Computed values

PrBiO3 in R3c was studied in r2SCAN meta-GGA (remark: 4f moments left out), where its net spin moment equals 0.0 μ_B/atom.
PtPdNd$_{2}$O$_{5}$ in P4$_{2}$/m, #84 was studied in an optimally tuned hybrid (PBE-based) (remark: 4f levels left out), where its excess of the minimum direct energy gap over E$_{g}$ as predicted by the optimally tuned hybrid equals 0.00 eV, its short-range HFX fraction α$_{SR}$ (tuned) equals 23.9 % and its spread of the Wannier function used for tuning equals 1.70 Å².
Experiment gives Na2SO3 (P-3) a formation enthalpy of -1090 kJ/mol (trigonal, 298 K). Na$_{2}$SO$_{3}$ in P$\bar{3}$, #147 was studied in r2SCAN+rVV10, where its formation energy equals -1.9 eV/atom.
In$_{2}$CaSe$_{2}$ in R$\bar{3}$m, #166 was studied in r2SCAN+rVV10, where its modulus of elasticity in shear equals 24 GPa and its Young's modulus E equals 59 GPa.
Within r2SCAN+rVV10, CdBi3 in Im-3m is found to have a formation energy of 0.1 eV/atom.
MoMg$_{3}$O$_{6}$ in R3, #146 was studied in HSE06 hybrid DFT, where its calculated band-gap energy equals 4.0 eV.
Experiment gives Al0.5In0.5N (alloy, wurtzite, P63mc) an optical gap of 2.56 eV (film, sputtered on sapphire, degenerate n-type 10^20-10^21 cm-3, Burstein-Moss shifted). Within G0W0 with spin-orbit coupling, InAlN2 in Pna21 is found to have a calculated band-gap energy of 3.1 eV.
NbTaBaNaO$_{5}$N in P4mm, #99 was studied in r2SCAN+rVV10, where its volume equals 13 Å3/atom.
Within r2SCAN+rVV10, ilmenite SnTiO$_{3}$ is found to have a modulus of elasticity in shear of 30 GPa and a Young's modulus E of 73 GPa.
TiCl$_{2}$ in P$\bar{3}$m1, #164 was studied in r2SCAN, from the Fermi surface, where its mean intraband plasma frequency at the r2SCAN level equals 3.56 eV.
Be$_{2}$GeSiP$_{4}$ in I$\bar{4}$, #82 (temperature: 300) was studied in r2SCAN meta-GGA, where its κ$_{L}$ along c at room temperature (r2SCAN-BTE) equals 74.04 W/mK.
Within r2SCAN meta-GGA, TiGaS$_{2}$ in P6$_{3}$/mmc, #194 is found to have a formation energy of -1.0 eV/atom.
TaSbO$_{4}$ in Cc, #9 was studied in HSE06 hybrid DFT, where its formation energy equals -2.3 eV/atom.
The (10-13) surface of CuZnS2 in P3m1 was studied in r2SCAN meta-GGA, where its surface energy σ equals 0.6 J m-2.
Within r2SCAN+U, Ni$_{4}$Pr$_{8}$O$_{17}$ in C2, #5 is found to have a volume of 13 Å3/atom.
LiPd2 in R-3m (spin-orbit: if heavy) was studied in r2SCAN meta-GGA, where its electrical resistivity due to phonon scattering at room temperature in the direction of highest conductivity (r²SCAN plus any spin-orbit coupling correction) equals 4.08 micro-ohm cm, its resistivity along the most resistive direction divided by that along the least resistive (r²SCAN, any spin-orbit correction included) equals 3.45, its electrical resistivity due to phonon scattering at 77 K in the Ziman approximation, using r2SCAN with any correction for spin-orbit interaction equals 0.88 micro-ohm cm, its (1/ρ)(dρ/dT) of the phonon-limited resistivity at room temperature in r2SCAN with any SOC correction equals 0.362 % per K, its τ$_{Drude}$(300 K) equals 22.1 fs and its r2SCAN plasma frequency equals 6.43 eV.
In the lab, SnS2 (P-3m1) shows a thermal conductivity of 3.45 W/(m K) (nanostructure, 16 nm, in the basal plane, 295 K, microfabricated thermoelectric measurement platform). SnS2 in R-3m was studied in Boltzmann equation in r2SCAN+rVV10, where its proportion of κ$_{L}$ due to wave-like phonon tunnelling at room temperature (Boltzmann equation, r2SCAN) equals 1.00 %, its r2SCAN BTE mode-averaged phonon linewidth normalized by frequency at room temperature equals 1.90 % and its average κ$_{lat}$ (r2SCAN+vdW, 300 K) equals 10.2 W/mK.
Within r2SCAN+U, FeAuO2 in R-3m is found to have a density ρ of 9.46 g/cm^3 and an energy above the lowest-energy combination of other phases of 23 meV/atom.
Within DD-r2SCANH, Al$_{2}$ScN$_{3}$ in Cmc2$_{1}$, #36 is found to have a calculated band-gap energy of 4.8 eV.
Within r2SCAN+U, VMg$_{2}$O$_{3}$ in Immm, #71 is found to have a calculated band-gap energy of 2.6 eV.
Within r2SCAN meta-GGA, the NbLi$_{4}$O$_{4}$(101) surface in I4/m, #87 is found to have a VBM depth below vacuum of 4.2 eV.
Be$_{5}$Ir in F$\bar{4}$3m, #216 was studied in time-dependent r2SCAN, where its main EELS peak energy (TDDFT) equals 22.4 eV.
As measured, Cu3La3Sb4 (I-43d) has a thermal conductivity of 2.5 W/(m K) (300 K, less the electrons' part). Cu$_{3}$La$_{3}$Sb$_{4}$ in I$\bar{4}$3d, #220 was studied in Boltzmann equation in r2SCAN, where its proportion of κ$_{L}$ due to wave-like phonon tunnelling at room temperature (Boltzmann equation, r2SCAN) equals 10.65 %, its ratio of κ$_{L}$ in the most conductive direction to that in the least conductive at room temperature (Boltzmann transport, r²SCAN) equals 1.00, its lattice thermal conductivity along the least conductive direction at room temperature (BTE, r2SCAN) equals 2.65 W/mK, its r2SCAN BTE mode-averaged phonon linewidth normalized by frequency at room temperature equals 1.07 % and its r2SCAN BTE lattice thermal conductivity at room temperature, averaged over x, y and z equals 2.65 W/mK.
MgAs$_{2}$ in I4$_{1}$22, #98 was studied in r2SCAN meta-GGA, where its formation energy equals -0.4 eV/atom.